Simulation summary

Q: What does HSE06@PBE give for tetragonal ordered Sn$_{0.5}$Ge$_{0.5}$S$_{2}$ [I4$_{1}$/a]?
A: The calculated band gap is 2.0 eV.

Q: What does DFT-PBE give for the (111) surface of fluorite-type CoSi2 [Fm-3m] (15.3 Å film)?
A: The work function is 5.1 eV.
In the lab, CoSi2 (Fm-3m) shows a work function of 4.4 eV (approximate mid-value of reported values).

Q: What does DFT-PBE give for the (110) surface of VNiP [F-43m] (9.5 Å film)?
A: The net moment is 0.5 μB per atom.

Q: What does DFT-PBEsol give for P substituting for O (4-fold site) in HgZnO2 [P3m1] (1 in 18)?
A: The substitution energy is 2.9 eV.

Task: estimate the DFT (LDA) result for the (001) surface of alpha-ZrSi [Pnma] (7.9 Å film) (remark: doubtful: it includes the strain energy of another functional's geometry).
Answer: surface energy 2.6 J/m²

Task: estimate the DFT-r2SCAN result for tetragonal KNa$_{2}$S$_{4}$Sb [I-42m].
Answer: static permittivity 10

Task: estimate the DFT-PBEsol result for the neutral C self-interstitial ($\mathrm{C_{i}}$) in rhombohedral C$_{2}$NbZr [R-3m] (periodic cell with 28 atoms).
Answer: density of states within about 0.4 eV of the Fermi level 0.273 states/eV per atom

Task: estimate the DFT-r2SCAN result for orthorhombic HfN$_{3}$NbZr [Imm2].
Answer: energy of formation -1.7 eV per atom

Task: estimate the DFT (LDA) result for monoclinic ordered MoS$_{1.25}$Se$_{0.75}$ [Pm].
Answer: energy of formation -0.9 eV per atom

Q: What does DFT-PBE give for the (010) surface of HfTiO4 [Pc] (15.0 Å film)?
A: The mean distance to the nearest neighbour is 1.904 Å, the distance between the film's outermost nuclei is 14.40 Å and the shortest distance between two atoms is 1.775 Å.

Task: estimate the DFT-r2SCAN result for the (010) surface of TiMoP2 [Imm2] (8.2 Å film).
Answer: mean distance to the nearest neighbour 2.411 Å, distance between the film's outermost nuclei 6.712 Å and shortest distance between two atoms 2.341 Å

Q: What does PBE+D3(BJ) give for a neutral Te monovacancy (VTe) (site 2 of 6) in trigonal SSb$_{2}$Te$_{2}$ [P3m1] (45-atom supercell, elemental reference states) (remark: doubtful: the cells may differ in a second way, such as a distortion that only some of them made, so their differences needn't come from the stated change)?
A: The defect formation energy is 1.6 eV.

Q: What does DFT-r2SCAN give for CaAl2Si2 [P-3m1] (remark: doubtful: it includes the strain energy of another functional's geometry)?
A: The energy of formation is -0.4 eV per atom.

Task: estimate the DFT-PBEsol result for N substituting for C in Sc3PbC [P4/mmm] (under -1.5% of biaxial strain in the (001) plane (on the ordered crystal's own axes), 25% N).
Answer: density of states within about 0.4 eV of the Fermi level 0.514 states/eV per atom

Q: What does DFT-PBE give for the (010) surface of monoclinic AlAsPTl [Pm] (thickness t = 18.7 Å)?
A: The calculated smallest direct gap is 0.640 eV.

Task: estimate the DFT-r2SCAN result for body-centered cubic Mo.
Answer: volume 16 Å³ per atom
In the lab, it shows a volume of 15.58 Å³/atom (diffraction).